{"formula": "Co5FeS8", "sg": "F-43m", "xc": "r2SCAN", "mean force-constant self-term for Co [N/m]": 222, "mean force-constant self-term for Fe [N/m]": 151, "mean force-constant self-term for S [N/m]": 179}
{"formula": "Mn5CrO8", "sg": "C2/m", "xc": "r²SCAN+U", "constant-volume specific heat capacity at 298 K [kJ/(kg K)]": 0.587}
{"formula": "Ca3TaN3", "sg": "Cmcm", "case": "at 600 K", "xc": "r2SCAN", "ω at 50% κ_ph accumulation (100 nm grains) [1/cm]": 76, "ω at 90% κ_ph accumulation (100 nm grains) [1/cm]": 279}
{"formula": "LiCl·H2O", "sg": "Cmcm", "xc": "r2SCAN", "rms vibrational amplitude of H in the a direction at 298 K [Å]": 0.169, "√⟨u_b²⟩ of H at 298 K [Å]": 0.211, "rms thermal displacement of H atoms parallel to c at 298 K [Å]": 0.194, "rms vibrational amplitude of Cl in the a direction at 298 K [Å]": 0.128, "√⟨u_b²⟩ of Cl at 298 K [Å]": 0.144, "rms thermal displacement of Cl atoms parallel to c at 298 K [Å]": 0.131}
{"formula": "Ba3Co(CN)3", "sg": "P63/m", "xc": "r2SCAN", "remark": "without LO-TO splitting", "highest-frequency Γ mode without LO–TO splitting [1/cm]": 1755, "experiment": "highest zone-centre phonon = 1696 cm⁻¹ (Raman)"}
{"formula": "CaAgScS3", "sg": "P2_1/m", "xc": "HSE06", "ion-clamped dielectric constant": 6.30, "refractive index": 2.51, "Δn": 0.124, "sub-bandgap reflectance": 0.185, "electronic polarizability [Å³ per formula unit]": 18.8}
{"formula": "WN", "sg": "Pm-3m", "xc": "r2SCAN", "maximum phonon energy [meV]": 100}
{"formula": "Gd2CF2", "sg": "P-3m1", "xc": "r2SCAN", "remark": "without LO-TO splitting", "highest-frequency Γ mode without LO–TO splitting [1/cm]": 528}
{"formula": "Ag2Cr2SnS6", "sg": "C2/m", "case": "at 300 K", "xc": "r2SCAN", "median mean free path (MFP) of heat-conducting phonons [nm]": 36, "κ-weighted median phonon speed [km/s]": 2.7, "τ_median of heat-conducting phonons [ps]": 12}
{"formula": "gupeiite (triiron silicide)", "xc": "r2SCAN", "average linear coefficient of thermal expansion (CTE) at 1000 K [10⁻⁶/K]": 18.8}
{"formula": "LaAsP4", "sg": "P2_1/m", "case": "at 300 K", "xc": "r2SCAN", "κ_lat [W/mK]": 4.2, "lattice thermal conductivity without isotope scattering [W/mK]": 4.2, "phonon thermal conductivity κ_ph in grains of size 100 nm [W/mK]": 2.6, "lattice component of thermal diffusivity [mm²/s]": 2.7, "isochoric heat capacity per unit volume [MJ/(m³ K)]": 1.57, "heat-capacity-weighted anharmonic linewidth (% of frequency)": 1.1}
{"formula": "anti-ThCr2Si2-type La2BiO2", "xc": "r2SCAN", "remark": "has imaginary modes", "softest phonon mode frequency (negative if unstable) [1/cm]": -29}